First-principles data

We ran DFT-r2SCAN on O-deficient, Ca-doped monoclinic ZrO<sub>2</sub> (P21/c), 3.12% of cation sites holding Ca and 1.56% of O sites empty for charge neutrality (polar-phase (111) in-plane lattice, ε<sub>∥</sub> = +1%, this phase in its lowest-energy epitaxial orientation, single quasirandom Zr<sub>31</sub>CaO<sub>63</sub> supercell) (remark: not checked against measurements) and found that its one third of the trace of the static dielectric tensor at fixed strain is 21.4, its static permittivity normal to the film at fixed strain, with its long axis at about 55° to the film's normal, its twofold axis at about 55° to the film's normal and the normal within its obtuse angle is 23.0, its direction-averaged optical permittivity is 4.96, its ε<sub>min</sub>^S (static, smallest principal value) is 18.8, its second-largest principal static permittivity at constant strain is 22.1 and its maximum principal value of the clamped static dielectric tensor (constant strain) is 23.3. We ran B2GP-PLYP-D3(BJ)//ωB97X-D3(BJ) on electron-impact dissociative attachment of TiFCl<sub>2</sub> gas forming TiCl<sub>2</sub> and F⁻ (remark: not checked against measurements) and found that its reaction threshold energy from thermochemistry at 0 K is 2.67 eV. When the reaction [C2H3O2]* + MoO2Cl2 → Cl* + [C2H3O2]MoO2Cl at a full inhibitor layer of acetic acid (bound by AcOH + OH* → C2H3O2* + H2O; 3.4 per nm²), less one molecule per cell, on OH-terminated amorphous SiO<sub>2</sub> (4.1 OH nm⁻²) (1.45 nm² slab cell, gas phase at 10 Pa) is calculated with transition-state theory on ωB97M-V//r2SCAN+rVV10 (remark: not checked against measurements; one patch of a glass that a learned potential made; the slab has a lower form; with estimated vibrations), the log k (base 10, k in s⁻¹) for the surface reaction from the adsorbed state at 400 °C is 1.2. When B2 RuAl (Pm-3m) is calculated with RPBE, the cell parameter a is 3.021 Å. Measurements on it find a = 2.992 Å (diffraction). When the dissociation of COBr into CBr and O in the gas phase is calculated with B2GP-PLYP-D3(BJ)//ωB97X-D3(BJ) (remark: not checked against measurements), the BDE at 0 K is 7.58 eV. We ran rev-vdW-DF2//r2SCAN+rVV10 on the reaction Ru(tmm)(CO)3 → Ru(tmm)(CO)2* + CO (Ru(tmm)(CO)3 = tricarbonyl(trimethylenemethane)ruthenium) at a full inhibitor layer of aniline (bound by aniline + OH* → C6H6N* + H2O; 3.9 per nm²), less one molecule per cell, on OH-terminated amorphous Ta<sub>2</sub>O<sub>5</sub> (4.7 OH nm⁻²) (1.27 nm² periodic slab model) (remark: not checked against measurements; one patch of a glass that a learned potential made; the slab has a lower form) and found that its apparent barrier (transition state vs. separated reactants) is 1.44 eV, its energy barrier with respect to the adsorbed state is 1.94 eV, its transition-state energy difference between the inhibited and uninhibited surfaces (inhibited − uninhibited, each at its best site) is 0.56 eV, its ΔE<sub>rxn</sub> (separated reactants → adsorbed products) is 1.14 eV and its ΔE<sub>rxn</sub> (separated reactants → separated products) is 1.26 eV. When H2O adsorbed on a full inhibitor layer of (dimethylamino)trimethylsilane (bound by SiMe3(NMe2) → SiC5H14N* + ½ H2; 1.9 per nm²) on clean ruthenium (0001) surface (1.57 nm² periodic slab model) is calculated with r2SCAN+rVV10 (remark: this method missed its lab check on layers' densities and losses), the E<sub>ads</sub> of the molecule (negative = bound) is -0.56 eV. When rutile TiO<sub>2</sub> with 1 Er_Ti and 1 H_i per 8-f.u. cell (space group P1, lowest-energy configuration sampled, fully relaxed at zero pressure, a ≤ b in the parent rutile frame) is calculated with PBEsol on r2SCAN+rVV10 geometries (remark: this method missed its lab check), the ε<sub>∞</sub>,aa is 6.27, the b-axis optical permittivity is 6.33 and the optical dielectric constant along the c axis is 7.13. We ran HSE06-D3//r2SCAN+rVV10 on AsH<sub>3</sub> adsorbed on a β-Si<sub>3</sub>N<sub>4</sub>(0001) surface terminated with 6.0 NH<sub>2</sub> nm⁻² and 6.0 NH nm⁻² (adsorbed without dissociation, 0.67/nm²) (remark: not checked against measurements) and found that its adsorption energy E<sub>ads</sub> (negative = exothermic) is -0.33 eV. We ran transition-state theory on HSE06-D3(BJ)//r2SCAN+rVV10 on (cyclopentadienyl)tris(dimethylamido)hafnium adsorbed on a full inhibitor layer of pivalic acid (bound by tBuCOOH + OH* → C5H9O2* + H2O; 3.3 per nm²), less one molecule per cell, on OH-terminated amorphous HfO<sub>2</sub> (6.7 OH nm⁻²) (1.19 nm² slab cell, gas phase at 10 Pa) (remark: not checked against measurements; one patch of a glass that a learned potential made; with estimated vibrations) and found that its log10 θ<sub>mol</sub>,eq (fractional, non-reactive) at 250 °C is -4.9. We ran r2SCAN on r2SCAN+rVV10 geometries on intact adsorbed SiH2(NHtBu)2 on bare CoSi2(111), ending in a Si-Co-Si trilayer (coverage 0.91 per nm²) (remark: at best metastable, as a reacted form is lower) and found that its surface work function in the presence of the adsorbate is 3.87 eV. When Pbcn Hf<sub>0.5</sub>Zr<sub>0.5</sub>O<sub>2</sub> (stress-free, Hf<sub>16</sub>Zr<sub>16</sub>O<sub>64</sub> SQS supercell, one configuration) is calculated with DFT-PBEsol (remark: not checked against measurements), the energy relative to the polar orthorhombic Pca2_1 phase is 85.5 meV per formula unit. We ran PBEsol ΔSCF on r2SCAN+rVV10 geometries on an O atom (in MoO2; bonded to Mo) of the adsorbed product of the step MoO2Cl* → MoO2* + Cl* (earlier: MoO2Cl2 dissociates at its bond to Cl) on adsorbate-free Cu(111) (adsorption density 1.14 nm⁻²) (remark: not checked against measurements; the product may have lower forms) and found that its O 1s CLS vs. Mo-bonded O in gas-phase MoO<sub>2</sub>Cl<sub>2</sub> (WF of the adsorbate-free surface added) is -4.16 eV. When an O vacancy holding one H in amorphous InGaZnO4 (charge +1, with H bonded to Zn at 1.71 Å, Ga at 1.86 Å, Zn at 2.02 Å, and 2.44 Å from the nearest O) is calculated with DFT-r2SCAN (remark: a learned potential made the glass; this method's wavenumbers just missed their lab check), the frequency of the highest harmonic H mode is 1394 cm⁻¹ and the net Bader charge of H is -0.47 e. We ran HSE06 (relaxed in HSE06) + transition-state theory with r2SCAN prefactors on molecular H<sub>2</sub> trapped interstitially in an amorphous In/Ga/Zn oxide, In:Ga:Zn = 3:1:2 (sites beside voids, averaged) (remark: a learned potential made the glass; not checked against measurements) and found that its log10 of the lowest-barrier reaction rate (per second) from H<sub>2</sub> to metal-bound H and hydroxyl at 100 °C in charge state 0 is 5.0, its log10 of the lowest-barrier reaction rate (per second) from H<sub>2</sub> to metal-bound H and hydroxyl at 250 °C in charge state 0 is 6.9 and its log10 of the lowest-barrier reaction rate (per second) from H<sub>2</sub> to metal-bound H and hydroxyl at 400 °C in charge state 0 is 8.0. We ran scalar-relativistic ωB97M-V on an isolated pair of neutral He and Co atoms (lowest electronic state found, relative to the separate atoms) (remark: not checked against measurements) and found that its energy relative to the separated atoms at R = 2 Å is 0.627 eV, its energy relative to the separated atoms at R = 2.2 Å is 0.413 eV, its energy relative to the separated atoms at R = 2.4 Å is 0.258 eV, its energy relative to the separated atoms at R = 2.6 Å is 0.154 eV and its energy relative to the separated atoms at R = 2.8 Å is 0.089 eV. When SrHfO<sub>3</sub> (perovskite, 8 f.u.) with Sr-for-Hf substitution (×1) and O vacancy (×1) (lowest-energy config. found, stress = 0, SG P1, pseudocubic a ≤ b ≤ c, single domain, 0 K, const. strain) is calculated with r2SCAN+rVV10 with PBEsol's Born charges and ε∞ (remark: not checked against measurements), the ε<sub>r</sub> along b between E = −1 and +1 MV/cm is 28.5, the ΔP<sub>b</sub> at 1 MV/cm (stiffer polarity) is 2.42 μC cm⁻², the W<sub>st</sub> (1 MV/cm, E ∥ b, stiffer sense) is 1.21 J/cm³, the P(1 MV/cm) − P(0) along the softer sense of b is 2.45 μC cm⁻² and the stored energy density at 1 MV/cm along the b axis for the softer field polarity is 1.22 J/cm³. We ran optB88-vdW//rev-vdW-DF2 on the reaction Al(acac)(CH3)* → Al(acac)* + CH3* on Mo(110) (acac: acetylacetonate) (remark: the same calculation in rev-vdW-DF2 missed its lab check) and found that its intrinsic activation energy of the surface step, from the adsorbed reactant is 1.10 eV. We ran HSE06 on r2SCAN geometries on a Ga atom (neighbours O at 1.81, 1.88, 1.90 and 1.95 Å; nearest metal Ga at 2.75 Å; 2.08 Å from the defect) at an O vacancy (charge +1; the missing O was bonded to 3 Ga; nearest metals Ga at 1.7 Å, Ga at 2.0 Å, Ga at 2.1 Å, Ga at 2.8 Å and Ga at 3.4 Å) in amorphous phase of In-Ga-Zn-O with 1:4:1 cation stoichiometry (remark: a learned potential made the glass; this form is never the stable one in HSE06) and found that its N<sub>s</sub>↑ − N<sub>s</sub>↓ in the atom's PAW sphere is 0.004 electrons, its p-electron spin moment of the atom within its PAW sphere is 0.005 electrons and its d-projected spin population within the atomic PAW sphere is 0.005 electrons. When Hf-doped β-Ga<sub>2</sub>O<sub>3</sub> (C2/m, 8.33% of Ga sites substituted, 3.2×10²¹ cm⁻³) (ordered neutral dopants, site CN = 6 (O neighbors), undoped-host lattice (r2SCAN), w/o SOC) is calculated with HSE06 on r2SCAN geometries (remark: not checked against measurements), the Fermi level relative to the conduction band minimum is 1.893 eV. When one Ar atom in organosilicate glass (SiCOH) with CH2 as a quarter of its bridges (modelled as Si32C16O48H32) (at one cell's bottleneck, in a ring of 8 Si, 3 C and 5 O atoms, centred 1.76 Å from the nearest atom of the undisturbed glass, closest contact Ar to H 2.32 Å) is calculated with r2SCAN on r2SCAN+rVV10 geometries (remark: not checked against measurements; the glass is a bond-switching model), the E<sub>TS</sub> − E<sub>gas</sub> for permeation (TS: highest point of the easiest path through the glass, gas: free-gas reference state) is 0.77 eV and the energy barrier for diffusion along the easiest path through the glass (highest point minus lowest-energy site) is 0.81 eV. When the isolated neutral S–Hf diatomic system (lowest-lying state found, measured from the free-atom dissociation limit) is calculated with scalar-relativistic ωB97M-V (remark: not checked against measurements), the energy relative to the separated atoms at R = 0.6 Å is 865.8 eV, the energy relative to the separated atoms at R = 0.7 Å is 508.6 eV and the energy relative to the separated atoms at R = 0.8 Å is 314.3 eV. When a freestanding (011)-oriented ZrO<sub>2</sub> thin film 8 cation layers thick, cut from the ferroelectric orthorhombic Pca2_1 phase (polar axis along c, under -3% biaxial strain, 1 OH⁻ adsorbed on the positive surface and 1 H⁺ on the negative surface per 36 Å² cell) is calculated with one-shot HSE06 on r2SCAN+rVV10 orbitals and geometries (remark: this method missed its lab check; it may have no barrier to the lower form; sensitive to the arrangement of H; only metastable; the k-mesh can miss a band edge), the ionisation energy from the bulk band edge (polarisation's positive face) is 8.01 eV and the E<sub>vac</sub> − E<sub>VBM</sub>(bulk) at the negative polar surface is 6.98 eV. When the fluorine–fluorine complex (F<sub>i</sub>–F<sub>i</sub>) in Si (charge 0, C2h symmetry, atom: the other of the defect's two F, with 2 Si as neighbours) is calculated with DFT-r2SCAN (remark: further local modes may be missing), the largest eigenvalue of the on-site force-constant matrix (all other atoms held fixed) is 15.4 eV/Å², the on-site IFC (intermediate axis, other atoms fixed) is 9.83 eV/Å² and the on-site force constant along the softest direction (all other atoms fixed) is 1.52 eV/Å².